Simulation summary

Within GGA-PBEsol, InAu3 (I4/mmm) is found to have a lowest zone-centre optic mode frequency (negative when imaginary) of 46.04 cm-1.

Within HSE, GeTa2C2Sn (I-4m2) is found to have a lowest zone-centre optic mode frequency (negative when imaginary) of -87.50 cm-1.

Within r²SCAN, zircon-type yttrium orthovanadate (+1.5% [001] uniaxial strain) is found to have a lowest zone-centre optic mode frequency (negative when imaginary) of 96.12 cm-1, an orientation-averaged phonon thermal conductivity at room temperature of 7.494 W/m·K, a phonon thermal conductivity perpendicular to the c-axis at room temperature of 6.701 W/m·K, a c-axis component of the lattice thermal conductivity tensor at room temperature of 9.078 W/m·K and an isotropic average of the lattice thermal conductivity tensor at room temperature in the absence of isotopic disorder of 7.503 W/m·K. Experimentally, YVO4 (I41/amd) has a thermal conductivity of 9.5 W/(m K) (single crystal, along c, undoped, approximate literature average). Experimentally, unstrained YVO4 (I41/amd) has a thermal conductivity of 8.9 W/(m K) (in the basal plane, 295 K, quasi-one-dimensional flash method).

ZrHf2S6 (Cm) (uniaxial ε_[100] = +2%, ε⊥ = 0) was studied in GGA-PBEsol, where its lowest zone-centre optic mode frequency (negative when imaginary) equals 59.14 cm-1.

Within PET-OMat-S (machine-learned potential), Pb6S3SeTe2 (C2/m) is found to have a lowest zone-centre optic mode frequency (negative when imaginary) of -26.58 cm-1.

ZnIrHfMg (F-43m) was studied in r²SCAN, where its lowest zone-centre optic mode frequency (negative when imaginary) equals 102.7 cm-1, its electron-phonon coupling constant λ equals 0.503 and its electron mean free path at room temperature equals 4.285 nm.

Within r²SCAN, Zn4MgS3Te2 (Imm2) (+1% [100] uniaxial strain) is found to have a lowest zone-centre optic mode frequency (negative when imaginary) of 42.55 cm-1, an ε∞ (isotropic average) of 5.987 and a zero-frequency electronic refractive index (directional average) of 2.447.

Within HSE06+D3(BJ), copper(I) dicyanamide (Cmcm) is found to have a lowest zone-centre optic mode frequency (negative when imaginary) of 11.78 cm-1.

CsHO (Cmc21) (+1.5% biaxial strain in the (001) plane) was studied in r²SCAN, where its lowest zone-centre optic mode frequency (negative when imaginary) equals 50.05 cm-1, its ε∞ (isotropic average) equals 2.746 and its zero-frequency electronic refractive index (directional average) equals 1.657.

Within r²SCAN, Sn3Pb7 (C2/m) ((001) biaxial strain, ε = +2%) is found to have a lowest zone-centre optic mode frequency (negative when imaginary) of 16.84 cm-1.

ZrMgBaSe4 (P4/nbm) was studied in PET-OMat-S (machine-learned potential), where its lowest zone-centre optic mode frequency (negative when imaginary) equals 34.97 cm-1.

Within r²SCAN, Cu3Au-type Pt3V (uniaxial ε_[111] = +2%, ε⊥ = 0) is found to have a lowest zone-centre optic mode frequency (negative when imaginary) of 104.9 cm-1.

Within GGA-PBEsol, IrPtNiAl3 (P4mm) is found to have a lowest zone-centre optic mode frequency (negative when imaginary) of 74.27 cm-1.

Within HSE, InTi5 (P-62m) ((0001) biaxial strain, ε∥ = +1%, ε⊥ = 0) is found to have a lowest zone-centre optic mode frequency (negative when imaginary) of 107.7 cm-1.

Within GGA-PBEsol, CrVNb4C2N4 (Cm) ((100) biaxial strain, ε = +3%) is found to have a lowest zone-centre optic mode frequency (negative when imaginary) of 162.6 cm-1.

Within PET-MAD-S 1.6 (machine-learned potential), GaIn2YN4 (P3m1) is found to have a lowest zone-centre optic mode frequency (negative when imaginary) of 59.43 cm-1, an orientation-averaged phonon thermal conductivity at room temperature of 29.05 W/m·K, a phonon thermal conductivity perpendicular to the c-axis at room temperature of 34.91 W/m·K, a c-axis component of the lattice thermal conductivity tensor at room temperature of 17.32 W/m·K and an isotropic average of the lattice thermal conductivity tensor at room temperature in the absence of isotopic disorder of 29.34 W/m·K.